Simulation summary

- SnSi3CGe3 in P3m1, neutral Ge_Sn, 32-site supercell: GFN1-xTB (tight binding) density of states within about 0.4 eV of the Fermi level 0.254 states/eV per atom
- Sr2TiRuO6 in I4/m, neutral Ti-on-Sr antisite, 30-atom cell: PBE (remark: doubtful: the average over energy may be far from the value at the Fermi level itself, and can even change the other way) density of states within about 0.4 eV of the Fermi level 0.468 states/eV per atom
- Pt3Au in C2/c, neutral V_Au, 32-site supercell: PBEsol (remark: doubtful) density of states within about 0.4 eV of the Fermi level 1.176 states/eV per atom
- Sr2Ag5Zn5 in P6mm, Pd_Ag (6-fold site), 20% Pd doping: PBEsol (remark: doubtful) density of states within about 0.4 eV of the Fermi level 0.478 states/eV per atom
- VCoSi in Pnma: PBE density of states within about 0.4 eV of the Fermi level 0.745 states/eV per atom
- CuIn5O8 in F-43m, neutral In vacancy (6-fold site), 28-atom cell: PBE (remark: doubtful) density of states within about 0.4 eV of the Fermi level 0.413 states/eV per atom
- MgAl3B8 in Pmmm, neutral C_i, 48-site supercell: PBEsol density of states within about 0.4 eV of the Fermi level 0.107 states/eV per atom
- Pt2ZnAg in P4/mmm: PW91 density of states within about 0.4 eV of the Fermi level 0.457 states/eV per atom
- Mn6InGaC2 in Fm-3m: PBEsol density of states within about 0.4 eV of the Fermi level 0.918 states/eV per atom, spin polarisation near the Fermi level -28.78 %, largest spin moment on one atom 1.241 μB
- MnFe3Ni12 in P4/mmm, Co_Ni (site 2 of 5), 4.17% Co doping: r2SCAN density of states within about 0.4 eV of the Fermi level 0.539 states/eV per atom, spin polarisation near the Fermi level -46.45 %, net spin moment of the cell 43.24 μB, largest spin moment on one atom 3.446 μB
- BaGa2H2 in P-3m1: r2SCAN density of states within about 0.4 eV of the Fermi level 0.057 states/eV per atom
- stannite copper manganese tin sulfide in I-42m: PBEsol density of states within about 0.4 eV of the Fermi level 0.199 states/eV per atom, spin polarisation near the Fermi level 26.94 %, largest spin moment on one atom 3.764 μB; vs measured: ordered moment = 4.28 μB (single crystal, for Mn, 2 K, single-crystal neutron diffraction)
- SnSi4C2Ge3 in Cm, neutral Ge_i, 30-site supercell: r2SCAN density of states within about 0.4 eV of the Fermi level 0.040 states/eV per atom
- Ta3Nb2C5 in R-3m: BLYP density of states within about 0.4 eV of the Fermi level 0.345 states/eV per atom
- Mo2CuAl5 in P4/mmm, Hg_Al (next to 6 Al, 2 Cu and 4 Mo), 20% Hg doping: r2SCAN (remark: doubtful) density of states within about 0.4 eV of the Fermi level 0.401 states/eV per atom
- Nb6InSn in Pm-3, neutral Sn_In, 32-site supercell: PBE (remark: doubtful) density of states within about 0.4 eV of the Fermi level 1.157 states/eV per atom
- Hf2Ta3C5 in R-3m, N_C (site 2 of 3), 20% N doping: LDA density of states within about 0.4 eV of the Fermi level 0.274 states/eV per atom
- δ-Al3Ni2, neutral V_Ni, 30-site supercell: RPBE density of states within about 0.4 eV of the Fermi level 0.321 states/eV per atom
- TiSnSe2Te2 in Pm, neutral Se vacancy (next to 2 Sn and 1 Ti), 24-atom cell: rev-vdW-DF2 density of states within about 0.4 eV of the Fermi level 0.523 states/eV per atom
- FePtNi4 in P3m1, Li_Ni (next to 9 Ni and 3 Pt), 6.25% Li doping: PBEsol density of states within about 0.4 eV of the Fermi level 1.196 states/eV per atom, spin polarisation near the Fermi level -52.52 %, net spin moment of the cell 20.39 μB, largest spin moment on one atom 2.524 μB
- Ti5C2N3 in C2/m, neutral V_Ti (site 1 of 3), 30-site supercell: PBEsol density of states within about 0.4 eV of the Fermi level 0.249 states/eV per atom
- Hf2CN in C2/m: r2SCAN density of states within about 0.4 eV of the Fermi level 0.211 states/eV per atom
- Pt4Al2P3I3 in P3m1: PBE density of states within about 0.4 eV of the Fermi level 0.356 states/eV per atom
- Co3Al2GeO8 in Imm2: r2SCAN (remark: doubtful) density of states within about 0.4 eV of the Fermi level 0.292 states/eV per atom, spin polarisation near the Fermi level -39.31 %
- PtPd2NiSiGe3 in Pm: PBEsol density of states within about 0.4 eV of the Fermi level 0.284 states/eV per atom, energy of mixing from PtPd2NiGe4 and PtPd2NiSi4 in the Pm structure 4.749 meV/atom
- Hf4Ti2C3N3 in C2/m, B_C (next to 2 Hf and 4 Ti), 11.1% B doping: PBEsol density of states within about 0.4 eV of the Fermi level 0.257 states/eV per atom
- Hf2CSn MAX phase in P6_3/mmc, B_C, site fraction 1/8: r2SCAN density of states within about 0.4 eV of the Fermi level 0.331 states/eV per atom
- LaFeSi in P4/nmm, neutral V_La, 24-site supercell: PBEsol density of states within about 0.4 eV of the Fermi level 0.911 states/eV per atom
- TiZr3SSe7 in P3m1, neutral V_Zr (site 2 of 3), 36-site supercell: PBE+D3(BJ) density of states within about 0.4 eV of the Fermi level 0.437 states/eV per atom
- V3Al in Pm-3n, Pb_Al, site fraction 1/8: r²SCAN+rVV10 (remark: doubtful) density of states within about 0.4 eV of the Fermi level 1.173 states/eV per atom, spin polarisation near the Fermi level -18.84 %
- HfTi2NbN4 in P-1, neutral V_N (next to 2 Hf, 1 Nb and 3 Ti), 32-site supercell: r2SCAN (remark: doubtful: the cells may differ in a second way, such as a distortion that only some of them made, so their differences needn't come from the stated change) density of states within about 0.4 eV of the Fermi level 0.386 states/eV per atom
- CoCdAs in P4/nmm: optB88-vdW density of states within about 0.4 eV of the Fermi level 0.634 states/eV per atom, spin polarisation near the Fermi level -11.58 %, largest spin moment on one atom 0.647 μB